[PBEsol+D3(BJ)] magnesium cadmium zinc sulfide MgCdZn2S4 (space group #111): calculated minimum direct energy gap = 1.914 eV
[r²SCAN+D3(BJ)] CdHgZn4S2Te4 (space group #21) (remark: doubtful: it includes the strain energy of another functional's geometry): mixing enthalpy with respect to I-4m2 CdZn2STe2 and I-4m2 HgZn2STe2 = -0.013 meV per atom
[SevenNet-0 (machine-learned potential)] Mg2CdBN3 (space group #194): Hill-averaged shear modulus G_H = 27.58 GPa, polycrystalline Young's modulus (Hill) = 74.87 GPa, C11 = 125.8 GPa, C12 = 82.80 GPa, C13 = 45.04 GPa, C33 = 190.9 GPa
[r²SCAN+SOC] calcium niobium phosphide CaNbP2 (space group #166): average volume per atom = 19.4 Å³ per atom
[LDA] calcium oxide CaO3 (space group #41): static dielectric constant = 10.0
[r2SCAN] NbAgCo4 intermetallic (space group #216) (remark: doubtful): E_f = 0.05 eV atom⁻¹
[PET-OMAD-S (machine-learned potential)] Pt2Cu5Ni intermetallic (space group #139), -2% biaxial strain in the (100) plane (remark: without LO-TO splitting): maximum zone-center phonon frequency (no LO-TO splitting) = 277 cm⁻¹
[HSE06] MgZrZn2 intermetallic (space group #225): average DOS within approximately ±0.2 eV of the Fermi level = 0.275 states/eV per atom, average Fermi velocity = 6.308 10⁵ m/s
[r2SCAN] Ge3Si3C2 (space group #8) (remark: without LO-TO splitting): maximum zone-center phonon frequency (no LO-TO splitting) = 750 cm⁻¹
[r2SCAN] Cd4SSeTe2 (space group #121): harmonic average of the effective mass of holes over crystal directions = 0.233 m_e
[r2SCAN] NaBa2SbO (space group #123): average volume per atom = 28.7 Å³ per atom
[HSE06] CaAg3Ga intermetallic (space group #107): E_f = -0.19 eV atom⁻¹
[PBEsol] Al2Se5 (space group I4/m), -2% uniaxial strain along [100] (remark: without LO-TO splitting): maximum zone-center phonon frequency (no LO-TO splitting) = 398 cm⁻¹
[SCAN] PtPd2 intermetallic (space group #164): average volume per atom = 14.7 Å³ per atom
[MACE-MPA-0 (machine-learned potential)] barium scandium oxide Ba3Sc2O7 (space group #139) (remark: without LO-TO splitting): maximum zone-center phonon frequency (no LO-TO splitting) = 434 cm⁻¹
[HSE06] Ag2CdGeS2Te2 (space group #42): calculated bandgap energy = 0.51 eV
[rVV10] TlBr2I (space group C2/m): E_f = -0.78 eV atom⁻¹
[HSEsol] Ag2In2SeTe3 (space group C2): calculated bandgap energy = 0.91 eV
[r2SCAN] zinc-blende AlAs (space group #216): Hill-averaged shear modulus G_H = 45.19 GPa, polycrystalline Young's modulus (Hill) = 113.3 GPa, C11 = 117.5 GPa, C12 = 56.01 GPa, C44 = 58.50 GPa; vs expt.: shear modulus 44 GPa, Young's modulus 116 GPa, C11 119.9 GPa (zincblende), C12 57.2 GPa (zinc blende, 300 K), C44 57.2 GPa (zinc blende, 300 K)
[PET-OMat-S (machine-learned potential)] Cu3Al5 (space group P-6m2): average volume per atom = 14.3 Å³ per atom
[HSE06] lithium sodium indium iodide Li2NaInI4 (space group #10): calculated minimum direct energy gap = 3.352 eV
[r²SCAN+D3(BJ)] Sn2HfS2Se4 (space group P3m1): CBM effective mass = 0.44 m_e
[PBEsol] Cd2HgMgSe4 (space group Pmm2): bulk modulus K = 50 GPa
[TPSS] bismuth iron oxide Bi3FeO (space group #221) (remark: not the ground state; doubtful): spin polarisation in the vicinity of the Fermi level = -34.12 %
[PBEsol] Ba2Ag2AsP (space group #187) (remark: doubtful: the gap is so narrow that the bands may be crossed or inverted): calculated minimum direct energy gap = 0.191 eV
[rVV10] AgCo2BO4 (space group I-42m) (remark: not the ground state; doubtful: it includes the strain energy of another functional's geometry): E_f = -1.24 eV atom⁻¹
[PBEsol] SiC3O8 (space group #5): static dielectric constant = 6.6
[LDA] Rh3MgIn2 intermetallic (space group #164): average volume per atom = 15.2 Å³ per atom
[BEEF-vdW] PtSeTe (space group #164), -0.75% uniaxial strain along [1-100]: average DOS within approximately ±0.2 eV of the Fermi level = 0.400 states/eV per atom, energy difference ΔE with respect to the unstrained lattice = 0.375 meV per atom, uniaxial stress (tension positive) = -0.693 GPa
[r2SCAN] ThSiSe (space group #139), +3% shear strain between [110] and [001]: average DOS within approximately ±0.2 eV of the Fermi level = 0.110 states/eV per atom, energy difference ΔE with respect to the unstrained lattice = 4.044 meV per atom, shear stress σ_s = 1.823 GPa
[r2SCAN] CrCo3Ni (space group Cm) (remark: doubtful): mean Co–neighbor distance (12 nearest neighbors) = 2.499 Å, mean Ni–neighbor distance (12 nearest neighbors) = 2.501 Å
[r2SCAN] GeSi3 (space group #63) (remark: without LO-TO splitting): maximum zone-center phonon frequency (no LO-TO splitting) = 495 cm⁻¹; vs expt.: Si0.75Ge0.25 (diamond-type random alloy, Fd-3m): highest zone-centre phonon 502 cm⁻¹ (film, 300 K, Raman scattering)